Calculated properties

compound & space group & system & functional & calculated band gap [eV] & lab value \\
\hline
α-cristobalite SiO2 & P41212 & (001) surface, 10.6 Å film & HSE06@PBE & 5.60 & bulk SiO2 (phase not stated): band gap 9.0 eV (300 K) \\
coloradoite (mercury telluride) & - & (110) facet, d_slab = 4.7 Å & DFT-HSE06 & 1.92 & bulk HgTe (F-43m): band gap 0.0 eV (300 K) \\
(10-10)-oriented hexagonal cadmium telluride surface & - & d_slab = 15.9 Å & HSE06@PBE & 1.85 & CdTe (P63mc): band gap 1.47 eV (film, UV-Vis absorption) \\
(110)-oriented chalcopyrite magnesium silicon nitride surface & - & d_slab = 9.8 Å & HSE06@PBE & 3.86 & bulk MgSiN2 (wurtzite-type superstructure, orthorhombic, Pna21): band gap 5.6 eV (powder, X-ray absorption and emission spectroscopy) \\